Crystal; Space group; System; Method; Remark; Result; experimental value
Sb4SSe2Te3; -; Br_Se (6-fold site) in a sheet, 1-in-4 replacement; PBE; doubtful; workfunction 4.23 eV; -
Zr3TiC4; Pm-3m; Cl_C (next to 6 Zr), 1-in-16 replacement; PET-OMAD-S (machine-learned potential); -; substitutional energy -0.28 eV; -
InGa3O6; R3; -; r2SCAN; -; average volume per atom 10.3 Å³/atom; -
hafnium germanate (HfGeO4); F222; -; HSE06@PBE; -; calculated bandgap energy 4.33 eV; -
SrCaOsH6; F-43m; -; PBEsol; -; "relative permittivity ε_r (electronic contribution, averaged over directions) 4.595; long-wavelength refractive index n_∞ averaged over polarisation directions 2.143; birefringence (n_e − n_o) 0.000"; -
TaNb3C4; P-6m2; neutral B interstitial, 32-atom cell; RPBE; -; density of states N(E) averaged over approximately E_F ± 0.4 eV 0.345 states/eV per atom; -
CuSnO2; P4mm; 2D sheet, N = 5 layers; PBE+D3(BJ); -; "mean nearest-neighbor separation 2.035 Å; vertical distance between the top and bottom atoms 17.66 Å; average interlayer distance d 4.037 Å"; -
Cs2Pb2ICl3Br2; Fmmm; -; SevenNet-0 (machine-learned potential); doubtful: the cell and its end members may not have kept one structure; ΔH_mix relative to CsPbCl2Br (P4/mmm) and CsPbI2Br (P4/mmm) 3.591 meV/atom; -
Sn2SiGe (110) surface; Imm2; 4.1-Å-thick slab passivated with hydrogen; PBE; -; "nucleus-to-nucleus film thickness excluding hydrogen atoms 3.919 Å; smallest separation between two non-hydrogen atoms 2.424 Å"; -
W3MoS5Se3; Cm; neutral V_S (site 3 of 5), supercell size: 24 atoms, reference: pure elements; LDA; doubtful: it includes the strain energy of another functional's geometry; formation energy E_f 3.79 eV; -
VMoN2; P-6m2; neutral v_V, supercell size: 32 atoms, reference: pure elements; PBEsol; -; formation energy E_f 3.47 eV; -
LaMnSi; P4/nmm; -; PBEsol; -; "density of states N(E) averaged over approximately E_F ± 0.4 eV 0.863 states/eV per atom; DOS spin polarization near E_F -46.92 %; largest local magnetic moment (spin contribution) 1.830 μ_B"; ordered moment = 3.27 μB (powder, for Mn, 1.4 K, neutron diffraction)
2H-WSSe; -; 2D sheet, N = 2 layers; PBE+D3(BJ); -; "mean nearest-neighbor separation 2.453 Å; vertical distance between the top and bottom atoms 9.505 Å; average interlayer distance d 6.244 Å"; -
Y2ScGaN4; R3m; (11-20) surface, 6.6 Å film; PBEsol; -; IP 3.40 eV; -
YGaO3; R32; neutral V_O (next to 2 Ga and 2 Y), 40 atoms/cell; r2SCAN; -; "calculated widest band gap in the vicinity of the Fermi level 2.220 eV; calculated highest occupied to lowest unoccupied eigenvalue gap 2.220 eV"; -
ZrTi3Si4; Pm; Hf_Zr, 1-in-4 replacement; LAK; doubtful: it includes the strain energy of another functional's geometry; substitutional energy 0.18 eV; -
Pt2Mo-type VNi2 (001) surface; -; thickness t = 18.8 Å; r2SCAN; -; workfunction 4.95 eV; -
CoNiSi4; P4/mmm; -; PBEsol; -; average volume per atom 12.7 Å³/atom; -
Zr2GeSiO8; I-4; -; PBE; -; "lattice constant a 4.845 Å; cell parameter along the c axis 10.64 Å"; -
FeCoPtNi; P4/mmm; neutral Pt-on-Fe antisite, 32-atom cell; PBE; -; "density of states N(E) averaged over approximately E_F ± 0.4 eV 0.889 states/eV per atom; DOS spin polarization near E_F -43.26 %; total spin magnetic moment of the cell 41.12 μ_B; largest local magnetic moment (spin contribution) 2.957 μ_B"; -
β-cobalt monoaluminide; -; Sn_Al, 1-in-16 replacement; PBEsol; -; substitutional energy 1.82 eV; -
KC (100) surface; Immm; thickness t = 7.0 Å; PET-OMat-S (machine-learned potential); -; E_surf 0.29 J m⁻²; -
WMoO4Br4; Pm; 2D sheet, number of layers: 1; optB88-vdW; -; E_vac − E_CBM 6.21 eV; -
TaW2N3; R32; -; WC; -; density of states N(E) averaged over approximately E_F ± 0.4 eV 0.440 states/eV per atom; -
Mg2In3AlO8; R-3m; neutral In vacancy, 28-atom cell; PBEsol; -; "calculated widest band gap in the vicinity of the Fermi level 2.080 eV; calculated highest occupied to lowest unoccupied eigenvalue gap 0.000 eV"; -
Sn3GeO8; Immm; -; rSCAN; doubtful: it includes the strain energy of another functional's geometry; ΔH_mix relative to SnO2 (P42/mnm) and GeO2 (P42/mnm) 32.52 meV/atom; -
orthorhombic magnesium silicon nitride (010) surface; -; thickness t = 13.0 Å; HSE06@PBE; -; E_vac − E_CBM 2.17 eV; -
CoAuIn2Al2; R-3m; -; PET-OMat-S (machine-learned potential); without LO-TO splitting; highest-frequency Γ mode without LO–TO splitting 335 cm⁻¹; -
Cs3KNa4Se4; P-43m; -; PET-OMAD-S (machine-learned potential); -; average volume per atom 36.9 Å³/atom; -
ReSTe; R3m; -; r2SCAN+rVV10; -; average volume per atom 20.8 Å³/atom; ReSTe (F-43m): volume = 21.11 Å³/atom (296 K, diffraction)
Ti2TaWN2 (110) surface; P4mm; thickness t = 4.3 Å; PBE; doubtful: it includes the strain energy of another functional's geometry; E_surf 1.55 J m⁻²; -
half-Heusler ScNiSb; -; Ag_Ni, doped with 12.5% silver; PBEsol; -; calculated highest occupied to lowest unoccupied eigenvalue gap 0.000 eV; -